First-principles data

| Compound | Space group | Case | Theory | Mean atomic volume [Å3/atom] | measured |
|---|---|---|---|---|---|
| BaLa4Al3Si7 | P-6m2, no. 187 | - | GGA-PBEsol | 22.5 | - |
| Hf5BN3 | P3m1, no. 156 | - | r²SCAN | 13.4 | - |
| TlNb3O8 | C2/m, no. 12 | - | r2SCAN+rVV10 | 15.3 | - |
| SbAsS3 | Pnma, no. 62 | - | r2SCAN+rVV10 | 23.7 | - |
| SiC | I-43d, no. 220 | - | r²SCAN | 10.2 | SiC (R3m): volume = 10.35 Å³/atom (diffraction) |
| Pr2SeS2 | Pnma, no. 62 | - | HSE06+D3 | 24.1 | - |
| Zr10Ga4Sn3N | P31m, no. 157 | spin-restricted | r²SCAN | 20.0 | - |
| Zr15N16 | Im-3m | - | r²SCAN | 12.3 | - |
| CsPmTe2 | R-3m | - | r2SCAN+rVV10 | 40.7 | - |
| TaSi4N7 | P63mc, no. 186 | - | HSE06 | 11.3 | - |
| Rb2VSe3 | C2/m, no. 12 | - | r²SCAN | 34.2 | - |
| Ba3WO6 | Fm-3m, no. 225 | - | r2SCANh | 17.2 | - |